DFT-r2SCAN run on Hg2GeTe4 (I-4), +1.12% shear deformation between [001] and [100] finished: theoretical band gap = 0.5 eV; vs observed: unstrained Hg2GeTe4 (I-4): band gap = 0.4 eV (polycrystal, Goldsmid-Sharp estimate from the measured Seebeck maximum)
DFT-r2SCAN run on Nb2CSb (R-3m) finished: theoretical band gap = 0.0 eV
SG4 run on Ba2Al4Si3As (P-4m2) finished: theoretical band gap = 0.0 eV
B3LYP run on SnZrSi2O7 (C2), at the lattice parameters of SnZrGe2O7 finished: theoretical band gap = 4.7 eV
DFT-HSE06 run on HgZn3S4 (Cm), at 0.5 GPa finished: theoretical band gap = 2.3 eV
RS-DDH run on LuSbI6 (C2) finished: theoretical band gap = 3.4 eV
DFT-r2SCAN run on BaPdCuGa (R3m), (0001) biaxial strain, ε = -1.5% finished: theoretical band gap = 0.0 eV
HSE12 run on TiIrZn2 (F-43m) finished: theoretical band gap = 0.0 eV
HSEsol run on Ti2V2NiZn (I-4m2) finished: theoretical band gap = 0.0 eV
DFT-HSE06 run on CdZn4SeTe4 (R3m) finished: theoretical band gap = 1.3 eV
DFT-HSE06 run on Cs2AuBi (Cmcm) finished: theoretical band gap = 1.3 eV
HSE12 run on TaPt8 (I4/mmm), uniaxially strained by +1.6% along [100] finished: theoretical band gap = 0.0 eV